formula & space group & case & functional & remark & total (electronic + ionic) dielectric constant & experiment \\
\hline
monoclinic In4Si3GeO14 & Pm & - & r2SCAN & - & 10.7 & - \\
rhombohedral ordered Ga1.5Al0.5O3 & R-3 & - & PBEsol & - & 14.1 & - \\
rhombohedral Ra2LaSbO6 & R-3 & -1.5% uniaxial strain parallel to [11-20] & PBEsol & - & 25.5 & - \\
monoclinic MgZn2STeSe & C2 & - & r2SCAN & - & 8.9 & - \\
CuAlS2 & P63/mmc & +2.4% uniaxial strain along [11-20], other dimensions held & r2SCAN & - & 9.4 & unstrained CuAlS2 (I-42d): static permittivity = 7.78 (average over crystal directions) \\
cubic Ca3MgTe4 & P-43m & - & PBEsol & - & 6.9 & - \\
bronze-phase TiO2 & - & - & r2SCAN & - & 29.8 & TiO2 (phase not stated): static permittivity = 90 (ceramic, typical value, at 60 Hz) \\
Lu2Sc3In2N7 & R3m & - & PBEsol & doubtful & 49.3 & - \\